Simulation summary

Within r2SCAN, Ba3Ru4Sn13 (Pm-3n) is found to have a cell volume per atom of 25 Å³/atom.
Within r2SCAN, O8Rh2TiZn3 (C2/m) is found to have a cell volume per atom of 11 Å³/atom.
Within r²SCAN+U, La2NiO6Sn (P21/c) is found to have a cell volume per atom of 13 Å³/atom.
Within r2SCAN, MnO14Rb3Rh2Sn4 (P-1) is found to have a cell volume per atom of 17 Å³/atom.
HfTe2 (hafnium ditelluride) (P-3c1) was studied in r²SCAN+D4, where its cell volume per atom equals 33 Å³/atom.
Within r2SCAN, CsGaSe2 (I-42d) is found to have a cell volume per atom of 32 Å³/atom.
Within r²SCAN+rVV10, CdHg8PbRb4S16Tl2 (F222) is found to have a cell volume per atom of 28 Å³/atom.
O12PbRb2W3 (R32) was studied in r2SCAN, where its cell volume per atom equals 16 Å³/atom.
Ti2CuAu3In2 (P-4m2) was studied in HSE06, where its cell volume per atom equals 18 Å³/atom.
LiPd2Si (Fm-3m) was studied in r2SCAN, where its cell volume per atom equals 13 Å³/atom.
Within r²SCAN+U, Co2F2O3Te (Pnma) is found to have a cell volume per atom of 13 Å³/atom. In experiments on Co2F2O3Te (Pnma), the volume is 12.46 Å³/atom (293 K, diffraction).
Within vdW-DF-cx, GeTe4Zr (Cmc21) is found to have a cell volume per atom of 29 Å³/atom. In experiments on it, the volume is 29.04 Å³/atom (150 K, diffraction).
Within r2SCAN, Hf3O16Si4Ti (P-4m2) is found to have a cell volume per atom of 11 Å³/atom.
HLi53N18 (P3m1) was studied in HSE06, where its cell volume per atom equals 8 Å³/atom.
EuGe16Te31 (P1) was studied in r²SCAN+rVV10, where its cell volume per atom equals 33 Å³/atom.
Co2CuNi2 (R3m) was studied in r2SCAN, where its cell volume per atom equals 11 Å³/atom.
Within r2SCAN, AlSi2C2N (P3m1) is found to have a cell volume per atom of 10 Å³/atom.
Within r2SCAN, Ba8Hf6O21 (P1) is found to have a cell volume per atom of 15 Å³/atom.
Within r2SCAN, O6SnTeZn (P312) is found to have a cell volume per atom of 12 Å³/atom.
Mg3ZrS4 (P63/mmc) was studied in r2SCAN, where its cell volume per atom equals 18 Å³/atom.
Within PBEsol, Ge2NTi2 (P63/mmc) is found to have a cell volume per atom of 14 Å³/atom.
Within r2SCAN, Cd2Pd5Th (P4/mmm) is found to have a cell volume per atom of 18 Å³/atom.
Within r2SCAN, LuOF (lutetium oxyfluoride) (R-3m) is found to have a cell volume per atom of 12 Å³/atom.
Within r²SCAN+rVV10, Ba3BiO5 (P4/m) is found to have a cell volume per atom of 19 Å³/atom.